* MgCdZn2TeSe3 in Cm, +1.5% shear strain between [010] and [001]: r2SCAN (remark: without LO-TO splitting) highest zone-center phonon 295 cm-1
* monoclinic K2CaZnSTe2 in Cm: PBEsol (remark: without LO-TO splitting) highest zone-center phonon 347 cm-1
* monoclinic CaSbO2Cl in P2_1/m: PBEsol (remark: without LO-TO splitting) highest zone-center phonon 629 cm-1
* orthorhombic magnesium titanium trioxide (MgTiO3) in Cmcm, same cell size and shape as MgGeO3: PBEsol (remark: without LO-TO splitting) highest zone-center phonon 759 cm-1 [lab value: unstrained MgTiO3 (R-3): highest zone-centre phonon = 714 cm⁻¹ (powder, 293 K, Raman spectroscopy)]
* trigonal SnSiC in P-3m1: HSE06 (remark: without LO-TO splitting) highest zone-center phonon 890 cm-1
* trigonal Zr2S2SeTe in P3m1, +1.5% biaxial strain parallel to (0001): LDA (remark: without LO-TO splitting) highest zone-center phonon 312 cm-1
* tetragonal Pb4SSe2Te in P4mm: r2SCAN (remark: without LO-TO splitting) highest zone-center phonon 202 cm-1
* sphalerite zinc monoselenide: Stillinger-Weber (force field) (remark: without LO-TO splitting) highest zone-center phonon 338 cm-1 [lab value: highest zone-centre phonon = 205 cm⁻¹ (zinc blende, powder, 300 K, Raman scattering)]